DFT results

TiLa2MgO6 (C2/m), -1.2% uniaxial strain along [001] by HISS -> calculated VBM–CBM gap 5.8 eV
Ba2SrSiO5 (I4/mcm) by r2SCAN+D3(BJ) (remark: doubtful: the cell and its end members may not have kept one structure) -> energy relative to the composition-weighted average of Ba3SiO5 and Sr3SiO5 in their I4/mcm forms 62.69 meV/atom
InAl3Sb4 (Cm) by r2SCAN meta-GGA -> volume 31 A^3/atom
PbSi4C5 (I-4) by PET-OMAD-S+D3(BJ) (machine-learned potential) -> single-crystal elastic constant C44 191.0 GPa, Poisson's ratio (Hill) 0.209, polycrystalline longitudinal elastic wave velocity v_l 8.327 km/s, S-wave velocity of the polycrystalline material 5.053 km/s, Debye temperature (elastic) 740.1 K
Pt4Cu (Fmmm) by EAM (force field) -> volume 14 A^3/atom
CuPt-ordered AlInP2 (R3m), at 2 GPa by Hartree-Fock -> calculated VBM–CBM gap 7.4 eV; vs experimental value: Al0.5In0.5P (alloy, F-43m): smallest direct gap = 2.69 eV (film, 5 K)
scheelite-type ScVO4 (I41/a), +1.5% biaxial strain in the (001) plane, other dimensions held by r2SCAN meta-GGA -> wavenumber of the lowest-lying optical phonon at the Brillouin zone centre (negative if imaginary) 175.4 1/cm, average high-frequency dielectric constant 5.497, zero-frequency electronic refractive index (directional average) 2.345, n_e − n_o -0.165
RbKCdO2 (I4mm) by PET-MAD-S 1.6 (machine-learned potential) -> volume 23 A^3/atom
Ga2TeSe (R3m) by rev-vdW-DF2 -> polycrystalline shear modulus in the Voigt-Reuss-Hill approximation 16.66 GPa, polycrystalline Young's modulus (Hill) 41.52 GPa, single-crystal elastic constant C11 77.35 GPa, single-crystal elastic constant C12 19.44 GPa, single-crystal elastic constant C13 11.72 GPa
Zn5MgO6 (P-3m1), +1% uniaxial strain along [0001], other dimensions held by r2SCAN meta-GGA -> wavenumber of the lowest-lying optical phonon at the Brillouin zone centre (negative if imaginary) 65.73 1/cm, average high-frequency dielectric constant 4.420, zero-frequency electronic refractive index (directional average) 2.102
Hf2RhZn (Fm-3m) by PET-OMAD-S (machine-learned potential) -> wavenumber of the lowest-lying optical phonon at the Brillouin zone centre (negative if imaginary) 30.01 1/cm
ZrYC2 (P4/mmm), on the lattice of YZrN2 by r2SCAN+D3(BJ) -> D(E) averaged from about 0.2 eV below to about 0.2 eV above E_F 0.385 states/eV per atom, average electron speed at the Fermi level 6.764 10⁵ m/s, ħω_p (directional average) 6.180 eV, intraband plasma energy for polarisation parallel to the basal plane 6.222 eV, intraband plasma frequency ω_p (E ∥ c) 6.094 eV, bulk resistivity × MFP, directional mean 9.286 10⁻¹⁶ Ω m²
aluminum chloride oxide (AlOCl) (Pmmn) by r2SCAN+D3(BJ) -> lattice parameter a 3.139 Å, unit-cell parameter b 3.611 Å, lattice parameter c 7.793 Å, crystal density 2.949 g/cm3, mean nearest-neighbour (NN) spacing 2.002 Å, mean Al–neighbor distance (6 nearest neighbors) 2.043 Å; vs experimental value: a = 3.61, b = 3.62, c = 7.67 Å (diffraction, on the paper's own axes), density = 2.6 g/cm³ (powder, X-ray density, X-ray diffraction)
Al3InAs2Sb2 (R3m), -3% biaxial strain in the (0001) plane by HSE06 hybrid DFT -> calculated VBM–CBM gap 1.2 eV
TiSi2C3 (P3m1), at 10 GPa by r2SCAN meta-GGA -> lattice parameter a 3.098 Å, lattice parameter c 7.754 Å, crystal density 3.608 g/cm3, mean nearest-neighbour (NN) spacing 1.884 Å, shortest center-to-vertex distance in the C coordination polyhedron 1.853 Å, longest C–neighbour distance in the first coordination sphere 2.048 Å
ZrPtPb (F-43m), on the lattice of ZrPtSn by MS2 -> calculated direct gap E_g,dir 1.689 eV